{"formula": "AuInSb2", "sg": "P4mm", "xc": "r²SCAN+D3(BJ)-ATM", "atomic volume [Å³ per atom]": 23.8}
{"formula": "Sc4HfTiIr6", "sg": "C2/m", "case": "+0.5% biaxial strain in the (100) plane", "xc": "r2SCAN", "distance from scandium to the furthest atom in its first coordination sphere [angstrom]": 3.424, "strain perpendicular to the (100) plane [%]": -0.420}
{"formula": "Ba2SrV2O8", "sg": "R-3m", "xc": "r²SCAN+D3(BJ)", "harmonic mean of the directional hole effective masses [m₀]": 2.571}
{"formula": "Hg2Zn3S3Te2", "sg": "R3m", "case": "keeping the Cd2Zn3S3Te2 lattice", "xc": "PET-MAD-S 1.6 (machine-learned potential)", "lowest zone-center optical phonon frequency (negative if imaginary) [cm-1]": 20.05}
{"formula": "Nb6MoRh", "sg": "Cmmm", "xc": "r²SCAN+SOC", "average DOS within approximately ±0.2 eV of the Fermi level [states/eV per atom]": 0.583}
{"formula": "WRu3Si4", "sg": "R3", "xc": "HISS", "remark": "without LO-TO splitting", "ω_max(Γ) [cm-1]": 463}
{"formula": "Ta3W2Ti", "sg": "P3m1", "xc": "r2SCAN", "calculated density [g/cm³]": 15.64, "mean nearest-neighbour (NN) spacing [angstrom]": 2.773, "lattice constant a [angstrom]": 4.578, "c-axis lattice parameter [angstrom]": 5.607, "average distance from the Ti site to its 8 nearest neighbors [angstrom]": 2.814}
{"formula": "PoGa2S4", "sg": "I4/m", "xc": "PBEsol", "static dielectric constant": 13.5}
{"formula": "Sc3Y2GaN6", "sg": "P3m1", "case": "keeping the Sc3In2GaN6 lattice", "xc": "HSE06", "calculated direct gap Eg,dir [eV]": 3.583}
{"formula": "ScPt2Ga", "sg": "I4/mmm", "xc": "HSE12s", "average DOS within approximately ±0.2 eV of the Fermi level [states/eV per atom]": 0.136}
{"formula": "Ti4O", "sg": "Pm-3m", "xc": "MACE-MPA-0 (machine-learned potential)", "remark": "without LO-TO splitting", "ω_max(Γ) [cm-1]": 381}
{"formula": "HfPdNi2Ge2", "sg": "P4mm", "case": "biaxial ε∥ = +2%, (001) plane", "xc": "LDA", "average DOS within approximately ±0.2 eV of the Fermi level [states/eV per atom]": 0.921, "elastic strain energy [meV atom⁻¹]": 4.408, "mean in-plane stress (negative in compression) [GPa]": 2.597}
{"formula": "Sc5Rh", "sg": "C2/m", "xc": "r2SCAN", "lowest zone-center optical phonon frequency (negative if imaginary) [cm-1]": 104.6}
{"formula": "Sc2ZnIn", "sg": "P4/mmm", "case": "applied [100]–[001] shear of +6.75%", "xc": "r2SCAN", "average DOS within approximately ±0.2 eV of the Fermi level [states/eV per atom]": 0.689, "avg. Fermi velocity vF [10⁵ m/s]": 3.149, "elastic strain energy [meV atom⁻¹]": 21.42, "shear stress σs [GPa]": 4.969}
{"formula": "Mg3AgGa2Al3", "sg": "P-62m", "xc": "r2SCAN", "calculated density [g/cm³]": 4.053, "mean nearest-neighbour (NN) spacing [angstrom]": 2.673, "lattice constant a [angstrom]": 6.780, "average distance from the Ag site to its 9 nearest neighbors [angstrom]": 2.709}
{"formula": "TaAs2", "sg": "P6422", "xc": "PET-OMat-S (machine-learned potential)", "atomic volume [Å³ per atom]": 17.0}
{"formula": "Ti2Ru3Bi2", "sg": "R3m", "case": "on the lattice of Ti2Ru3Sb2", "xc": "r2SCAN", "remark": "without LO-TO splitting", "ω_max(Γ) [cm-1]": 270}
{"formula": "ramsdellite TiO2", "case": "biaxial ε∥ = +1.2%, (100) plane", "xc": "GFN1-xTB (tight binding)", "atomic volume [Å³ per atom]": 10.0, "measured": "unstrained TiO2 (Pnma): volume 11.43 Å³/atom (diffraction)"}
{"formula": "Ba2AuCu", "sg": "R3m", "xc": "PET-OMAD-S (machine-learned potential)", "E_form [eV/atom]": -0.29}
{"formula": "KAu3S2", "sg": "P-3m1", "xc": "PBEsol", "remark": "without LO-TO splitting", "ω_max(Γ) [cm-1]": 345}
{"formula": "V4NiGa", "sg": "Cmmm", "case": "keeping the V4AuGa lattice", "xc": "HISS", "remark": "doubtful: the cell isn't fully relaxed", "average DOS within approximately ±0.2 eV of the Fermi level [states/eV per atom]": 0.819}
{"formula": "B5P2AsBi2", "sg": "C2", "case": "at a pressure of 10 GPa", "xc": "PBEsol", "remark": "without LO-TO splitting", "ω_max(Γ) [cm-1]": 814}
{"formula": "BaNiSn3", "sg": "I4mm", "case": "biaxial ε∥ = -2%, (001) plane", "xc": "HSE06", "atomic volume [Å³ per atom]": 24.7}
{"formula": "ZrAu4", "sg": "I4/m", "case": "keeping the TiAu4 lattice", "xc": "r²SCAN+rVV10", "average DOS within approximately ±0.2 eV of the Fermi level [states/eV per atom]": 0.350}
{"formula": "CsLiMgO2", "sg": "C2/m", "xc": "HISS", "atomic volume [Å³ per atom]": 15.1}
{"formula": "Pt4Ni", "sg": "C2/m", "xc": "EAM (force field)", "atomic volume [Å³ per atom]": 14.2}
{"formula": "BaZnGa2Al", "sg": "I-4m2", "xc": "HSE06", "lowest zone-center optical phonon frequency (negative if imaginary) [cm-1]": 78.47}
{"formula": "ordered Ge0.75Si0.25C", "sg": "Pm", "xc": "HSE06", "E_form [eV/atom]": 0.89}
{"formula": "Sn2Ge5Pb", "sg": "R3m", "xc": "r2SCAN", "remark": "without LO-TO splitting", "ω_max(Γ) [cm-1]": 265}
{"formula": "SrSn4Se5", "sg": "Immm", "case": "-3% uniaxial strain along [010], other dimensions held", "xc": "HSE06", "calculated band gap [eV]": 0.35}
{"formula": "1T-NbTe2", "case": "at a pressure of 0.5 GPa", "xc": "rVV10", "lowest zone-center optical phonon frequency (negative if imaginary) [cm-1]": 104.4}
{"formula": "Cd2SnSiP4", "sg": "I-4", "xc": "HISS+SOC", "calculated direct gap Eg,dir [eV]": 2.364}